Calculated properties

mBEEF gives Sr2Au2ZnSi5 (Amm2, No. 38) (+1% uniaxial strain along [100]) an electronic density of states near the Fermi level (within about 0.2 eV) of 0.358 states/eV per atom, a strain energy per atom of 0.422 meV atom⁻¹ and a uniaxial stress (tension positive) of 0.707 GPa.
DFT-HSE06 gives YRhBC (P4/nmm, No. 129) an electronic density of states near the Fermi level (within about 0.2 eV) of 0.299 states/eV per atom, a G_VRH of 69.21 GPa, an isotropic Young's modulus in the Voigt–Reuss–Hill (VRH) scheme of 184.0 GPa, a C11 of 256.4 GPa, a C12 of 136.5 GPa and a C13 of 129.6 GPa.
DFT-PBEsol gives A15 molybdenum an electronic density of states near the Fermi level (within about 0.2 eV) of 0.627 states/eV per atom.
WC gives Co4HfNbSi4 (Cmmm, No. 65) an electronic density of states near the Fermi level (within about 0.2 eV) of 0.479 states/eV per atom.
DFT (LDA) gives HfCo2Ag (P4/mmm, No. 123) (on the lattice of HfCo2Cu) an electronic density of states near the Fermi level (within about 0.2 eV) of 0.903 states/eV per atom, an average v_F of 2.140 10⁵ m/s, a spin polarisation of the electronic states near the Fermi level of -59.43 % and a largest local spin magnetic moment μ_spin of 0.373 μB.
DFT-PBEsol predicts that Pt2AgB (P-3m1, No. 164) has an electronic density of states near the Fermi level (within about 0.2 eV) of 0.245 states/eV per atom, an average v_F of 6.925 10⁵ m/s, a G_VRH of 35.34 GPa, an isotropic Young's modulus in the Voigt–Reuss–Hill (VRH) scheme of 99.33 GPa, a C11 of 200.8 GPa and a C12 of 142.0 GPa.
DFT-HSE06 gives MgTaRu2 (P4/mmm) an electronic density of states near the Fermi level (within about 0.2 eV) of 0.377 states/eV per atom and an average v_F of 6.443 10⁵ m/s.
SCAN predicts that MgCo2Al3 (P4/mmm, No. 123) has an electronic density of states near the Fermi level (within about 0.2 eV) of 0.422 states/eV per atom.
TM gives FeGe2 (iron digermanide) (I4/mcm, No. 140) (-0.8% uniaxial strain along [001]) an electronic density of states near the Fermi level (within about 0.2 eV) of 0.401 states/eV per atom, a spin polarisation of the electronic states near the Fermi level of -2.35 % and a largest local spin magnetic moment μ_spin of 1.460 μB. In experiments on unstrained FeGe2 (I4/mcm), the ordered moment is 1.2 μB (for Fe).
DFT-HSE06 predicts that Pd2Si3 (P6_3/mmc, No. 194) (on the lattice of Ni2Si3) has an electronic density of states near the Fermi level (within about 0.2 eV) of 0.181 states/eV per atom.
PBEsol+SOC predicts that EuSi2 (europium disilicide) (P6/mmm, No. 191) (remark: not the ground state) has an electronic density of states near the Fermi level (within about 0.2 eV) of 0.987 states/eV per atom, a largest local spin magnetic moment μ_spin of 6.389 μB and a maximum on-site orbital magnetic moment (absolute value) of 0.314 μB.
DFT-HSE06 gives Sc2CoAg (P4/mmm) an electronic density of states near the Fermi level (within about 0.2 eV) of 0.467 states/eV per atom, a spin polarisation of the electronic states near the Fermi level of 20.20 % and a largest local spin magnetic moment μ_spin of 1.774 μB.
BEEF-vdW gives Zr4GaSi (I422, No. 97) an electronic density of states near the Fermi level (within about 0.2 eV) of 0.788 states/eV per atom.
optB86b-vdW predicts that NbPdGe (P63mc) (on the lattice of HfPdGe) has an electronic density of states near the Fermi level (within about 0.2 eV) of 0.964 states/eV per atom.
DFT-PBEsol gives InGa4PBi4 (R3m) (on the lattice of InGa4PSb4) an electronic density of states near the Fermi level (within about 0.2 eV) of 0.126 states/eV per atom.
DFT-PBEsol gives ZrN (zirconium(III) nitride) (R3m, No. 160) an electronic density of states near the Fermi level (within about 0.2 eV) of 0.135 states/eV per atom, a ħω_p (directional average) of 2.248 eV, an intraband plasma frequency ω_p (E ∥ ab) of 2.396 eV, an intraband plasma frequency ω_p (E ∥ c) of 1.920 eV, an orientationally averaged ρλ figure of merit of 40.09 10⁻¹⁶ Ω m² and an in-plane ρλ product of 35.56 10⁻¹⁶ Ω m². Experimentally, ZrN (Fm-3m) has a plasma energy of 7.35 eV (film, 295 K, Drude-Lorentz fit to published optical spectra) and a plasma energy of 7.66 eV (film, 295 K, Drude-Lorentz fit to published optical spectra).
DFT-HSE06 gives Y2GaSb4 (P-4m2, No. 115) an electronic density of states near the Fermi level (within about 0.2 eV) of 0.318 states/eV per atom.
HSE12 predicts that D0a TiCu3 has an electronic density of states near the Fermi level (within about 0.2 eV) of 0.458 states/eV per atom.
AM05 gives PtCuAgSb (F-43m, No. 216) an electronic density of states near the Fermi level (within about 0.2 eV) of 0.312 states/eV per atom and an average v_F of 6.874 10⁵ m/s.
HSE12 gives SrN2 (I4/mmm) an electronic density of states near the Fermi level (within about 0.2 eV) of 0.347 states/eV per atom and an average v_F of 7.072 10⁵ m/s.
LDA (VWN) gives Ti3Au (P4/mmm, No. 123) an electronic density of states near the Fermi level (within about 0.2 eV) of 1.045 states/eV per atom and an average v_F of 2.017 10⁵ m/s.
BLYP predicts that Sc2AuIn (P4/mmm) has an electronic density of states near the Fermi level (within about 0.2 eV) of 0.850 states/eV per atom, a G_VRH of 29.65 GPa, an isotropic Young's modulus in the Voigt–Reuss–Hill (VRH) scheme of 78.26 GPa, a C11 of 106.4 GPa, a C12 of 50.35 GPa and a C13 of 61.56 GPa.
DFT-r2SCAN gives TaW2Ti2 (I4/mmm, No. 139) (on the lattice of TaW2Mo2) an electronic density of states near the Fermi level (within about 0.2 eV) of 1.234 states/eV per atom, a ħω_p (directional average) of 5.603 eV, an intraband plasma frequency ω_p (E ∥ ab) of 6.196 eV, an intraband plasma frequency ω_p (E ∥ c) of 4.173 eV, an orientationally averaged ρλ figure of merit of 6.569 10⁻¹⁶ Ω m² and an in-plane ρλ product of 5.378 10⁻¹⁶ Ω m².
vdW-DF-cx gives HfV2N (P4/nmm, No. 129) an electronic density of states near the Fermi level (within about 0.2 eV) of 0.837 states/eV per atom.